According to DFT-HSE06, L10 VPt (+1% biaxial strain in the (001) plane) has a volume of 14.0 Å³/atom. When unstrained VPt (P4/mmm) is measured, the volume is 14.08 Å³/atom (diffraction).
At the DFT-HSE06 level, Cr3N (space group P6322) (-3% biaxial strain in the (0001) plane) shows a lowest optical phonon at the zone centre (negative if imaginary) of 84.47 cm⁻¹.
According to PET-OMAD-S (machine-learned potential), Ca2Sn3O8 (space group C2/m) (-1% uniaxial strain along [010]) has a volume of 13.8 Å³/atom.
At the DFT-HSE06 level, CsLiGeF6 (space group P312) shows a computed band gap of 8.50 eV.
According to rVV10, WSSe (space group P-6m2) (+2.4% shear strain between [1-100] and [0001]) has a lowest optical phonon at the zone centre (negative if imaginary) of 21.30 cm⁻¹.
According to MACE-MPA-0 (machine-learned potential), Sr3TiAl2O9 (space group P-3m1) has a shear modulus (Hill average) of 76.94 GPa, a Young's modulus (Hill average) of 198.5 GPa, an elastic constant C11 of 260.0 GPa, an elastic constant C12 of 107.0 GPa, an elastic constant C13 of 106.9 GPa and an elastic constant C33 of 254.7 GPa.
According to HSE12, ordered Sn0.25Si0.75 (space group P-4m2) (at 1 GPa) has a computed band gap of 0.92 eV.
According to DFT-r2SCAN, Ca2AgMg (space group Amm2) has a transverse speed of sound in a polycrystal of 1.958 km/s and an elastic Debye temperature of 210.8 K.
According to DFT-HSE06, CaIn2O4 (space group Fd-3m) (-3.6% biaxial strain in the (001) plane) has a volume of 13.8 Å³/atom.
According to DFT-HSE06, CuHg2InTeS3 (space group P1) has a formation energy of -0.40 eV/atom.
At the DFT-r2SCAN level, Mg2YPd2 (space group I4/mmm) (on the lattice of Mg2YNi2) (remark: without LO-TO splitting) shows a highest zone-center phonon frequency of 375 cm-1.
According to DFT-HSE06, As3Se2 (space group R-3m) (remark: doubtful: it relaxed to a cell whose proportions differ from the given one's by over 8%) has a lowest optical phonon at the zone centre (negative if imaginary) of 23.93 cm⁻¹.
According to DFT-PBEsol, Ti2C (space group R-3m) has a resistivity times mean free path, ρλ (in the basal plane) of 10.67 10⁻¹⁶ Ω m², a resistivity times mean free path, ρλ (along c) of 19.81 10⁻¹⁶ Ω m² and an energy relative to the Fd-3m structure of 10.85 meV/atom.
According to PET-MAD-S 1.6 (machine-learned potential), Zr2Si (space group P-62m) has a volume of 19.9 Å³/atom. As measured, Zr2Si (I4/mcm) has a volume of 19.29 Å³/atom (diffraction).
According to DFT (LDA), SrCu2Ga3 (space group P6/mmm) has a volume of 16.6 Å³/atom.
According to r²SCAN+SOC, Mo3AlCN (space group P-3m1) has a formation energy of -0.11 eV/atom.
According to PET-OMat-S (machine-learned potential), MgCd3SSe3 (space group R3m) has a shear modulus (Hill average) of 15.74 GPa, a Young's modulus (Hill average) of 42.42 GPa, an elastic constant C11 of 72.08 GPa, an elastic constant C12 of 35.77 GPa, an elastic constant C13 of 31.41 GPa and an elastic constant C33 of 76.74 GPa.
At the DFT-r2SCAN level, Y2ScAg (space group P4mm) shows a phonon-limited resistivity at 300 K of 101.2 μΩ cm.
At the DFT-HSE06 level, NiWO4 (space group P2/c) (-1% biaxial strain in the (001) plane) (remark: not the ground state) shows a computed band gap of 3.50 eV. Experiment gives unstrained NiWO4 (monoclinic wolframite, P2/c) a band gap of 3.0 eV (powder, 300 K, optical absorption).
At the DFT (LDA) level, AgNCO (space group P21/m) (-1% biaxial strain in the (001) plane) shows a volume of 13.4 Å³/atom. In the lab, unstrained AgNCO (P21/m) shows a volume of 14.89 Å³/atom (diffraction).
At the r²SCAN-L level, LaPt5 (space group P6/mmm) shows a volume of 19.1 Å³/atom. As measured, LaPt5 (P6/mmm) has a volume of 18.42 Å³/atom (diffraction).
At the DFT-PBEsol level, CdSnPAs (space group I212121) (-2% biaxial strain in the (100) plane) shows a computed band gap of 0.00 eV.
At the PET-OMAD-S (machine-learned potential) level, InAl5As3Sb3 (space group P3m1) (-1.5% biaxial strain in the (11-20) plane) (remark: without LO-TO splitting) shows a highest zone-center phonon frequency of 364 cm-1.
At the HISS level, HfV3S3Se5 (space group Pm) shows a largest spin moment on one atom of 1.716 μB.